Computed values

BaMgCu [P4/nmm]
functional: PBEsol
ΔE<sub>f</sub>: 0.0 eV per atom

MgHgZnS3 [P3m1]
functional: GW (G0W0@PBE)
computed smallest direct gap: 1.579 eV

V7Ir [Im-3m]
functional: PET-OMAD-S (machine-learned potential)
bulk modulus: 204 GPa

C<sub>10</sub>H<sub>6</sub>Se<sub>2</sub> [P-1]
functional: r²SCAN+D3(BJ)-ATM
average electron effective mass: 1.43 m_0

C<sub>6</sub>H<sub>12</sub>N<sub>2</sub>S<sub>4</sub> [P-1]
functional: rVV10
average volume per atom: 10 Å^3/atom

ErMg<sub>2</sub>La [Fm-3m]
functional: PBEsol
highest spin magnetic moment among all atomic sites: 2.386 μ_B

cubic perovskite potassium niobate, under 12 GPa
functional: HSE06
cell parameter a: 3.912 Å
ρ<sub>calc</sub>: 4.994 g/cm^3
average nearest-neighbor distance ⟨d<sub>NN</sub>⟩: 2.118 Å
shortest K–neighbor distance in the first coordination shell: 2.766 Å
first-shell K bond distance (max.): 2.766 Å
volumetric strain: -5.154 %
experiment: KNbO3 (cubic perovskite, Pm-3m) at ambient pressure: density = 4.634 g/cm³ (calculated from crystal structure); KNbO3 (perovskite, Pm-3m) at ambient pressure: a = 4.01 Å

NiAuPd<sub>3</sub>In [P-6m2]
functional: PBEsol
computed energy band gap: 0.0 eV

Rb<sub>2</sub>Cu<sub>2</sub>STe [Amm2]
functional: SCAN
computed smallest direct gap: 1.675 eV

β-triuranium octoxide
functional: HSE06
magnetic moment per atom: 0.2 Bohr magnetons per atom

MnFe<sub>5</sub>Ni<sub>2</sub> [Pmmm]
functional: vdW-DF2
magnetic moment per atom: 2.1 Bohr magnetons per atom

VCu3 [Fm-3m]
functional: HSE06
ΔE<sub>f</sub>: 0.3 eV per atom

Sc<sub>2</sub>SbSe [R-3m], in the unit cell of Sc<sub>2</sub>SbTe
functional: r2SCAN
mean density of states in a window of roughly ±0.2 eV centred on E<sub>F</sub>: 0.560 states/eV per atom
average band velocity magnitude at E<sub>F</sub>: 4.463 10⁵ m/s
VRH shear modulus G: 33.87 GPa
VRH Young's modulus: 81.35 GPa
elastic modulus C<sub>11</sub>: 87.16 GPa
elastic modulus C<sub>12</sub>: 21.68 GPa

Al4CO4 [Cmc21], +1% uniaxial strain along [100]
functional: PBEsol
median energy of optical transitions: 8.748 eV
total energy per atom referenced to zero strain: 0.789 meV atom⁻¹
uniaxial stress (tension positive): 2.102 GPa

LaAu<sub>4</sub>Pb<sub>3</sub> [P4/mmm]
functional: TM
ΔE<sub>f</sub>: -0.1 eV per atom

rubidium fluoride [R3m]
functional: r²SCAN+D3(BJ)-ATM
average volume per atom: 22 Å^3/atom
experiment: RbF (Fm-3m): volume = 22.43 Å³/atom (diffraction)